## orthorhombic barium yttrium copper telluride (BaYCuTe₃) (space group #63)
r2SCAN+rVV10 results
cell volume per atom: 31.0 A^3/atom
observed: volume 30.44 Å³/atom (diffraction)

## monoclinic bismuth magnesium oxide (Bi₄MgO₉) (space group #13)
HSE results
cell volume per atom: 14.3 A^3/atom

## orthorhombic Ca-Cu-Ga compound CaCuGa₄ (space group #63)
revTPSS results
cell volume per atom: 17.4 A^3/atom

## cubic Zr-Mo-Ru compound Zr₂MoRu (space group #225)
r²SCAN results
cell volume per atom: 17.8 A^3/atom

## Ca3Cu2(AsO4)4 (space group P1)
r2SCAN+U results
cell volume per atom: 14.7 A^3/atom

## orthorhombic V-Cu compound V₂Cu (space group #71), nonmagnetic calculation
r²SCAN results
cell volume per atom: 12.9 A^3/atom

## orthorhombic niobium iridium germanide (NbIrGe) (space group #62)
GGA-PBEsol results
cell volume per atom: 15.4 A^3/atom
observed: volume 15.52 Å³/atom (diffraction)

## monoclinic iridium vanadium oxide (IrV₃O₉) (space group #15)
r2SCAN+U results
cell volume per atom: 15.4 A^3/atom

## hexagonal Ho-Mg-In compound HoMgIn (space group #189)
r²SCAN results
cell volume per atom: 24.9 A^3/atom

## monoclinic lutetium zirconium oxide (Lu₂ZrO₅) (space group #12)
r²SCAN results
cell volume per atom: 13.2 A^3/atom

## orthorhombic zirconium gallium sulfide (Zr₄Ga₂S) (space group #55)
r²SCAN results
cell volume per atom: 20.8 A^3/atom

## rhombohedral In-Pb compound In₆Pb (space group #148)
r²SCAN results
cell volume per atom: 27.3 A^3/atom